tsumgallite (GaO(OH)): calculated and measured properties

### Formation energy
| source | value | notes |
|---|---|---|
| DFT (r2SCAN) | -1.723 eV/atom | calculated |
| HSE06+D3 | -1.695 eV/atom | calculated |
| HSEsol | -1.732 eV/atom | calculated |
| MACE-MPA-0 (machine-learned potential) | -1.728 eV/atom | calculated |
| SevenNet-0 (machine-learned potential) | -1.598 eV/atom | calculated |
| r²SCAN+rVV10 | -1.78 eV/atom | calculated |
| hybrid DFT (HSE06) | -1.632 eV/atom | calculated |
| PBE0 | -1.641 eV/atom | calculated |
| vdW-DF3-opt2 | -1.675 eV/atom | calculated |
| DFT (PBE) | -1.55 eV/atom | calculated |
| r²SCAN+D4 | -1.767 eV/atom | calculated |
| DFT (PBEsol) | -1.669 eV/atom | calculated |
| experiment | -705.1 kJ/mol, or -1.827 eV/atom | formation enthalpy, powder, from solubility measurements and heat-capacity entropy |

### Density
| source | value | notes |
|---|---|---|
| PBE0 | 5.19 g/cm³ | calculated |
| DFT (r2SCAN) | 5.2 g/cm³ | calculated |
| HSE06+D3 | 5.31 g/cm³ | calculated |
| HSEsol | 5.35 g/cm³ | calculated |
| DFT (PBE) | 4.986 g/cm³ | calculated |
| r²SCAN+rVV10 | 5.26 g/cm³ | calculated |
| hybrid DFT (HSE06) | 5.181 g/cm³ | calculated |
| DFT (PBEsol) | 5.232 g/cm³ | calculated |
| vdW-DF3-opt2 | 5.11 g/cm³ | calculated |
| r²SCAN+D4 | 5.26 g/cm³ | calculated |
| experiment | 5.2 g/cm³ | orthorhombic |
| experiment | 5.23 g/cm³ | orthorhombic, 298 K |

### Volume
| source | value | notes |
|---|---|---|
| PET-OMAD-S+D3(BJ) (machine-learned potential) | 8.021 Å³/atom | calculated |
| PBE0 | 8.22 Å³/atom | calculated |
| HSEsol | 7.97 Å³/atom | calculated |
| HSE06+D3 | 8.04 Å³/atom | calculated |
| DFT (PBEsol) | 8.151 Å³/atom | calculated |
| rSCAN | 8.179 Å³/atom | calculated |
| SevenNet-0 (machine-learned potential) | 8.512 Å³/atom | calculated |
| r²SCAN+rVV10 | 8.11 Å³/atom | calculated |
| r²SCAN+D4 | 8.11 Å³/atom | calculated |
| DFT (r2SCAN) | 8.2 Å³/atom | calculated |
| hybrid DFT (HSE06) | 8.22 Å³/atom | calculated |
| vdW-DF3-opt2 | 8.34 Å³/atom | calculated |
| DFT (PBE) | 8.546 Å³/atom | calculated |
| MACE-MPA-0 (machine-learned potential) | 8.529 Å³/atom | calculated |
| experiment | 8.21 Å³/atom | 303 K, diffraction |